First-principles data

- trigonal Cd2ZnSe3 [P3m1, no. 156]: PBEsol volume per atom 26.2 Å³ per atom
- rhombohedral ScAlO3 (scandium aluminate) [R32, no. 155], under uniaxial strain of -2.4% in the [0001] direction: PET-OMat-S (machine-learned potential) volume per atom 10.2 Å³ per atom; vs lab value: unstrained ScAlO3 (Pnma): volume = 9.30 Å³/atom (293 K, diffraction)
- cubic K2SnCl6 (potassium hexachlorostannate) [Fm-3m, no. 225], 1 GPa: CHGNet 0.3.0 (machine-learned potential) volume per atom 28.1 Å³ per atom; vs lab value: K2SnCl6 (Fm-3m) at ambient pressure: volume = 27.45 Å³/atom (diffraction)
- orthorhombic InSeBr (indium selenide bromide) [Pnma, no. 62]: PBE+D3(BJ) volume per atom 31.1 Å³ per atom